Dy4Si2O7S3 (I41/amd): calculated and measured properties

### Volume
| source | value | notes |
|---|---|---|
| r2SCAN | 14.42 Å³/atom | calculated |
| measured | 14.56 Å³/atom | diffraction |

### Density
| source | value | notes |
|---|---|---|
| r2SCAN | 6.58 g/cm³ | calculated |
| measured | 6.519 g/cm³ | tetragonal, calculated from X-ray cell |